First-principles data

r²SCAN predicts that HfTi3N (space group Pmn21) has a shear modulus of 62 GPa and an E of 163 GPa.

r²SCAN gives the (0001) NaSc2AsS2 surface (space group R3m) (remark: may be polar) a surface energy of 1.10 J m-2.

r²SCAN+rVV10 predicts that Tl2HgS4 (space group I-42m) has an energy above the convex hull of competing phases of 73 meV per atom.

r²SCAN gives antiperovskite Sr3SbN (space group Pm-3m) a computed minimum direct band gap of 0.57 eV. As measured, it has a band gap of 1.15 eV (powder, diffuse reflectance).

r²SCAN+U predicts that NiAu3O6 (space group P3121) has a volume of 16.7 Å³/atom.

r²SCAN predicts that GdLuO2(O2) (space group Cm) has a formation enthalpy of -3.15 eV/atom.

r²SCAN predicts that Ca2AlSbO6 (space group P21/c) has a net magnetization of 0.00 μB/atom.

GGA-PBEsol gives DyScRhAg (space group F-43m) a K_0 of 108 GPa.